First-principles data

HSE06 predicts that HfGeTe4 (space group Cmc21) has a theoretical least direct gap of 0.87 eV.
HSE06 predicts that Tl2PoO3 (space group Pnma) has a theoretical least direct gap of 2.47 eV and a theoretical band gap with spin-orbit coupling of 2.09 eV.
HSE06 predicts that CsAl2OF5 (space group I-4m2) has a theoretical least direct gap of 6.87 eV, a density of 4.16 g/cm³ and an energy above competing phases of 62 meV/atom.
HSE06 gives Pb2(BO3)Br (space group P321) a theoretical least direct gap of 4.38 eV. As measured, Pb2(BO3)Br (P321) has a band gap of 3.33 eV (UV absorption edge).
HSE06 gives Cu2SiSe3 (space group Cc) a theoretical least direct gap of 1.45 eV.
HSE06 predicts that LiHgB3O6 (space group P-1) has a theoretical least direct gap of 4.81 eV, a theoretical band gap with spin-orbit coupling of 4.64 eV, a density of 3.71 g/cm³ and an energy above competing phases of 47 meV/atom.
HSE06 predicts that wurtzite-derived Mg2SbN3 (space group Cmc21) has a theoretical least direct gap of 2.73 eV.
r²SCAN gives K2Na(BF4)F2 (space group I-4m2) a theoretical least direct gap of 6.53 eV.
HSE06 gives ilmenite-type calcium metastannate a theoretical least direct gap of 5.13 eV.
HSE06 predicts that TlAg3TiSe4 (space group P-43m) has a theoretical least direct gap of 2.69 eV.
HSE06 predicts that Pb2SnClF5 (space group Cm) has a theoretical least direct gap of 4.28 eV.
HSE06 gives LiSbS2 (space group P21/m) a theoretical least direct gap of 1.04 eV.
HSE06 gives Sb2AsS2 (space group C2/m) a theoretical least direct gap of 0.88 eV.
HSE06 gives LiRaBr3 (space group I4/mcm) a theoretical least direct gap of 4.92 eV.
optB86b-vdW predicts that TaI2Br2 (space group Immm) has a theoretical least direct gap of 0.91 eV.
HSE06 gives Pb2CdWO6 (space group R-3) (nonmagnetic calculation) a theoretical least direct gap of 3.54 eV and a density of 9.61 g/cm³.
HSE06 gives Mn2SnS4 (space group Cmmm) a theoretical least direct gap of 1.86 eV.
PBE0 predicts that BeP2O4F4 (space group C2) has a theoretical least direct gap of 8.83 eV and a density of 1.88 g/cm³.
HSE06 predicts that ruthenium ditelluride (space group Pa-3) has a theoretical least direct gap of 1.02 eV.
r²SCAN gives Rb2Al2O(BO3)2 (space group P312) a theoretical least direct gap of 5.03 eV.
r²SCAN gives NaHoTiO4 (space group P-421m) (remark: 4f levels left out) a theoretical least direct gap of 3.01 eV.
HSE06 gives NaBaH3 (space group R-3c) a theoretical least direct gap of 3.90 eV.
HSE06 gives AgBiHgI6 (space group P312) a theoretical least direct gap of 2.28 eV.
HSE06 predicts that lithium metastannate (space group C2/m) has a theoretical least direct gap of 5.35 eV, a density of 5.04 g/cm³ and an energy above competing phases of -39 meV/atom. In the lab, Li2SnO3 (β, C2/c) shows a density of 4.98 g/cm³ (single crystal, X-ray density, X-ray diffraction).